{"compound": "KPtSbO4", "space_group": "Pnma", "system": "temperature: 300", "method": "r2SCAN meta-GGA", "lattice thermal conductivity along the c axis at 300 K (BTE, r2SCAN) [W/mK]": 4.99}
{"compound": "Cs3NaTiO4", "space_group": "Pnma", "system": "temperature: 300", "method": "r2SCAN meta-GGA", "lattice thermal conductivity along the c axis at 300 K (BTE, r2SCAN) [W/mK]": 0.58}
{"compound": "rock-salt sodium iodide", "system": "temperature: 300", "method": "r²SCAN+rVV10", "lattice thermal conductivity along the c axis at 300 K (BTE, r2SCAN) [W/mK]": 2.14, "expt.": "thermal conductivity 1.8 W/(m K) (300 K)"}